compound & space group & measured & method & average volume per atom [Å³ per atom] \\
\hline
NiS$_{4}$V$_{2}$ & C2/m & - & DFT-r2SCAN & 16.1 \\
Co2P2O7 & P21/c & volume = 10.72 Å³/atom (293 K, diffraction) & r²SCAN+U & 10.8 \\
lithium gallosilicate bromide sodalite (BrGa$_{3}$Li$_{4}$O$_{12}$Si$_{3}$) & - & - & DFT-r2SCAN & 13.6 \\
CoLaO$_{6}$Te & P312 & - & r²SCAN+U & 12.9 \\
O$_{6}$Pb$_{3}$Ti & Cmc2$_{1}$ & - & DFT-r2SCAN & 15.5 \\
SrO2 & P42/mnm & SrO2 (I4/mmm): volume = 13.76 Å³/atom (diffraction) & DFT-r2SCAN & 15.2 \\
BaO$_{3}$Pt & P6$_{3}$mc & - & DFT-r2SCAN & 15.7 \\
As$_{2}$SSe$_{2}$ & R$\bar{3}$m & - & r²SCAN+rVV10 & 22.1 \\
CaMoO4 & I41/amd & CaMoO4 (I41/a): volume = 12.98 Å³/atom (diffraction) & DFT-r2SCAN & 14.9 \\
stibivanite (O$_{5}$Sb$_{2}$V) & C2/c & volume = 14.76 Å³/atom (diffraction) & r²SCAN+U & 15.1 \\
Cs$_{3}$H$_{5}$Pt & P4/mbm & - & DFT-r2SCAN & 23.0 \\
CsNiCl3 & P63/mmc & volume = 25.93 Å³/atom (100 K, diffraction) & r²SCAN+U+rVV10 & 25.9 \\
Mg4CdSe5 & P3m1 & - & r²SCAN+rVV10 & 26.5 \\
BaMgS$_{3}$Sr & Pnma & - & r²SCAN+rVV10 & 25.9 \\
Ca$_{2}$CrO$_{6}$Ta & C2/m & - & r²SCAN+U & 11.6 \\
Ba$_{2}$Cu$_{2}$Se$_{5}$U & C2/m & - & r²SCAN+rVV10 & 25.8 \\
Cu$_{2}$O$_{4}$P & P$\bar{1}$ & - & DFT-r2SCAN & 11.6 \\
gamma-N$_{5}$P$_{3}$ & - & volume = 9.25 Å³/atom (diffraction) & DFT-r2SCAN & 9.4 \\
RbMoO(PO4)Cl & P4/nmm & - & r²SCAN+U & 17.6 \\
CsI$_{3}$V & P6$_{3}$/mmc & volume = 38.72 Å³/atom (diffraction) & r²SCAN+U+rVV10 & 38.5 \\
Ba$_{2}$O$_{8}$SrV$_{2}$ & R3m & - & DFT-r2SCAN & 15.2 \\
As$_{4}$Cu$_{2}$Sr$_{3}$Zn$_{2}$ & P$\bar{3}$m1 & - & DFT-r2SCAN & 22.3 \\
AgInO$_{8}$W$_{2}$ & P2/c & volume = 12.95 Å³/atom (diffraction) & DFT-r2SCAN & 12.6 \\
Ag$_{3}$NbS$_{4}$ & P$\bar{4}$3m & - & r²SCAN+rVV10 & 26.8 \\
KMnP & P4/nmm & volume = 22.77 Å³/atom (diffraction) & DFT-r2SCAN & 22.8 \\
AgLaO$_{12}$P$_{4}$ & P2$_{1}$/c & volume = 13.50 Å³/atom (diffraction) & DFT-r2SCAN & 13.6 \\
rhombohedral CaO$_{4}$U & - & - & DFT-r2SCAN & 12.7 \\
defect chalcopyrite CdGa2S4 & I-4 & volume = 22.37 Å³/atom (diffraction) & DFT-r2SCAN & 22.8 \\
Al$_{6}$Ca$_{4}$O$_{16}$S & I$\bar{4}$ & Al6Ca4O16S (I23): volume = 14.37 Å³/atom (diffraction) & DFT-r2SCAN & 14.7 \\
ScInSe2 & R-3m & - & r²SCAN+rVV10 & 25.0 \\
MnPSe3 & R-3 & - & r²SCAN+rVV10 & 23.4 \\
monoclinic Fe$_{3}$Se$_{4}$ & - & volume = 17.70 Å³/atom (diffraction) & r²SCAN+rVV10 & 18.9 \\